With HSE06 hybrid DFT, we obtain for a nanosheet of InTe (indium monotelluride) (two layers, turned 180°, Te over Te) a calculated bandgap of 1.86 eV.

In experiments on PbS0.5Se0.5 (alloy, Fm-3m), the band gap is 0.33 eV (300 K). Calculations on Pb2SSe (P3m1) with HSE06 hybrid DFT yield a calculated bandgap of 0.25 eV.

Calculations on MgO6SiSnZn (R3) (2 + 2 superlattice) with HSE06@PBE yield a calculated bandgap of 4.45 eV.

With DFT-LDA, we obtain for AgLi2Mg (P4/mmm) (1 + 1 superlattice) a calculated bandgap of 0.00 eV.